Q: What does EAM (force field) give for cubic Co-Fe compound CoFe (Pm-3m, cubic) (+3% uniaxial strain along [111])?
A: The energy relative to the unstrained cell is 8.794 meV/atom and the uniaxial stress, positive in tension is 7.812 GPa.

Q: What does rev-vdW-DF2 give for hexagonal BrNbSb (P-6m2, hexagonal) (+0.5% biaxial strain in the (0001) plane)?
A: The strain normal to the (0001) plane is -0.367 %.

Task: estimate the HSE06 result for monoclinic ordered Sc₀.₂₅Ga₀.₂₅Al₀.₅N (Cm, monoclinic) (+2.4% biaxial strain in the (010) plane).
Answer: computed smallest direct gap 4.089 eV

Q: What does PET-MAD-S 1.6 (machine-learned potential) give for Mg3Al2O6 (R3m) (+0.8% biaxial strain in the (0001) plane)?
A: The volume is 10.6 Å³/atom.

Task: estimate the r²SCAN result for trigonal ReSe₂Te₂W (P3m1, trigonal) (remark: doubtful: it includes the strain energy of another functional's geometry).
Answer: formation energy -0.11 eV/atom

Q: What does PBE give for cubic vanadium tungsten iron carbide (VWFe₂₁C₆) (F-43m, cubic)?
A: The largest spin moment on one atom is 2.480 μB.

Task: estimate the GFN1-xTB (tight binding) result for h-BN (P63/mmc) (+2% uniaxial strain along [1-100]) (remark: without LO-TO splitting).
Answer: highest zone-center phonon 1227 cm-1
Experiment gives unstrained BN (hexagonal, AA' stacking, P63/mmc) a highest zone-centre phonon of 1366 cm⁻¹ (Raman spectroscopy).

Q: What does PBE give for cubic calcium hafnate (at 4 GPa) (remark: doubtful)?
A: The hole mass (harmonic mean over directions) is 1.290 m_e.